Simulation summary

Al2O3 [Pbcn]; HSE06 hybrid DFT; theoretical widest gap in the density of states around EF: 7.409 eV; theoretical energy of the lowest unoccupied state relative to the highest occupied state: 7.409 eV; vs expt.: Al2O3 (R-3c): band gap = 8.8 eV
nickel phosphide (Ni12P5) [P-1, #2]; HSE06 hybrid DFT; near-Fermi-level density of states (DOS, window half-width ≈ 0.4 eV): 0.368 states/eV per atom
zirconium aluminum silicide (Zr2AlSi2) [C2/c, #15], (010) surface plane, 7.8 Å thick film; r2SCAN+SOC (remark: doubtful: it includes the strain energy of another functional's geometry); γ_surf: 1.7 J m-2
lithium iron hafnium oxide (LiFeHf2O6) [R3, #146]; DFT (PBEsol); bulk modulus B: 139 GPa
ilmenite-type zinc metatitanate [R-3, #148], Ir(Ti), doped with 12.5% iridium; PBEsol+SOC (remark: doubtful); net spin magnetic moment per cell: 0.236 Bohr magnetons; largest local magnetic moment (spin contribution): 0.138 Bohr magnetons; largest orbital moment magnitude on any atom: 0.304 Bohr magnetons
intermetallic Zr3RhNi2Ga3 [P-62m, #189], (10-10) surface plane, 12.0 Å thick film; HISS (remark: doubtful: it includes the strain energy of another functional's geometry); γ_surf: 2.4 J m-2
Cu3Au-type VIr3, Sb(V), on 1 of 8 sublattice sites; MACE-MPA-0 (machine-learned potential); ΔE_sub: 2.5 eV
Ca4N2ClI [R-3m, #166], (11-20) surface plane, 5.5 Å thick film; HSE06 hybrid DFT; VBM depth below vacuum: 3.4 eV